Simulation summary

P replacing S (PS) in a sheet of Ge<sub>2</sub>SSe (in-plane strain ε<sub>xx</sub> = ε<sub>yy</sub> = -1.2%, 25% P) was studied in PBEsol, where its work function equals 4.88 eV.
A substitutional Ni dopant (NiPt) in fcc platinum (with 3.7% nickel) was studied in WC, where its average DOS within approximately ±0.4 eV of the Fermi level equals 1.579 states/eV per atom.
Within r2SCAN, a neutral As vacancy (site 1 of 5) in In2Al3As5 in Cm (30-atom cell) is found to have a mean outward NN displacement Δr around the defect of -0.183 Å and a maximum displacement of a host atom from its unrelaxed position of 0.410 Å.
Co replacing Cr (CoCr) in chromic fluoride in R-3c (1 of 8 replaced) was studied in PBEsol, where its lattice parameter a equals 4.891 Å, its lattice parameter c equals 13.14 Å, its average nearest-neighbor distance at the 6-coordinate dopant site equals 1.870 Å and its per-atom volume change ΔV/V<sub>0</sub> equals -2.090 %.
In replacing Ge (InGe) (site 2 of 4) in Si<sub>2</sub>GeN<sub>4</sub> in P1 (1 of 4 replaced) was studied in r2SCAN, where its total spin magnetic moment of the cell equals 1 μ_B and its highest spin moment of any atom equals 0.232 μ_B.
Experiment gives SrTiO3 (I4/mcm) a volume of 11.84 Å³/atom (diffraction). tetragonal strontium titanium oxide in I4/mcm was studied in r2SCAN, where its cell volume per atom equals 11.9 Å³/atom.
A neutral Hf monovacancy (VHf) (site 1 of 2) in Ti<sub>2</sub>Hf<sub>3</sub>N<sub>5</sub> in R-3m (40-atom supercell, elemental reference states) was studied in PBE (remark: doubtful), where its defect formation enthalpy ΔH<sub>f</sub> equals 2.10 eV.
GaInSeTe in P3m1 was studied in PBEsol+D3(BJ) (remark: doubtful: it includes the strain energy of another functional's geometry), where its E<sub>f</sub> equals -0.31 eV per atom.
The (10-10) surface of Ti2HfCN2 in P-3m1 (10.6 Å film) was studied in WC, where its calculated VBM–CBM gap equals 0.00 eV.
Experimentally, CdI2 (P63mc) has a smallest direct gap of 3.8 eV (at an unstated temperature, by optical reflectivity, on a single crystal). Within HSE06@PBE, a two-dimensional crystal of 4H-cadmium diiodide (3 ML) is found to have a calculated minimum direct energy gap of 3.278 eV.
Within PBE, Pt<sub>5</sub>SSe<sub>5</sub>Te<sub>4</sub> in Cm (remark: doubtful: it includes the strain energy of another functional's geometry) is found to have an E<sub>f</sub> of -0.31 eV per atom.
Within PBEsol, the (11-20) surface of Sn3Si in P3m1 (4.4 Å film, hydrogen-capped) is found to have an ionization potential (IP) of 5.34 eV.
zinc-blende SiGe was studied in LDA, where its maximum zone-centre vibrational frequency of the computational cell equals 416.5 cm⁻¹ and its ΔE<sub>mix</sub> vs. Fd-3m Ge and Fd-3m Si equals 20.60 meV per atom.
Ge<sub>2</sub>Si<sub>3</sub>C<sub>5</sub> in R3m was studied in HSE06@PBE, where its calculated widest DOS gap near the Fermi level E<sub>F</sub> equals 0.993 eV and its calculated HOMO-LUMO gap equals 0.993 eV.
Within PBEsol, a neutral Ga monovacancy (VGa) (4-fold site) in inverse spinel magnesium gallium oxide in Imma (28-atom supercell, elemental reference states) (remark: doubtful: it includes the strain energy of another functional's geometry) is found to have a defect formation enthalpy ΔH<sub>f</sub> of 10.02 eV.
The (1 0 1) facet of NiCoSi<sub>4</sub> in P4/mmm (d<sub>slab</sub> = 12.4 Å) was studied in PBE, where its work function equals 4.93 eV.
Within PET-OMat-S (machine-learned potential), a neutral Ga self-interstitial (Ga<sub>i</sub>) in Ga<sub>2</sub>S<sub>2</sub>Te in I4<sub>1</sub>md (30-atom supercell, elemental reference states) is found to have a defect formation enthalpy ΔH<sub>f</sub> of 1.12 eV.
SrAg2Si2 in I4/mmm was studied in vdW-DF-C09, where its calculated VBM–CBM gap equals 0.00 eV.
Within PBEsol, a neutral Co vacancy in LiCoAs in P4/nmm (24-atom cell) is found to have a mean outward NN displacement Δr around the defect of -0.056 Å and a maximum displacement of a host atom from its unrelaxed position of 0.180 Å.
The (010) surface of HfWO4 in Cmmm (3.5 Å film) was studied in r2SCAN (remark: doubtful: it includes the strain energy of another functional's geometry), where its surface energy equals 1.31 J m⁻².
Within PBEsol, Ti substituting for In in NaInSe2 in R-3m (14.3% Ti) is found to have a calculated widest DOS gap near the Fermi level E<sub>F</sub> of 0.830 eV and a calculated HOMO-LUMO gap of 0.000 eV.
In the lab, HgTe (F-43m) shows an electron affinity of 5.5 eV. Within SCAN, the (1 1 0) facet of cubic mercury(II) telluride in F-43m (d<sub>slab</sub> = 7.1 Å) is found to have an E<sub>vac</sub> − E<sub>CBM</sub> of 4.36 eV.
Sr2NI in R-3m was studied in HSE06, where its calculated VBM–CBM gap equals 2.90 eV.
The (1 0 0) facet of AlGa<sub>2</sub>As<sub>3</sub> in Imm2 (d<sub>slab</sub> = 4.0 Å) was studied in r2SCAN, where its surface energy equals 0.61 J m⁻².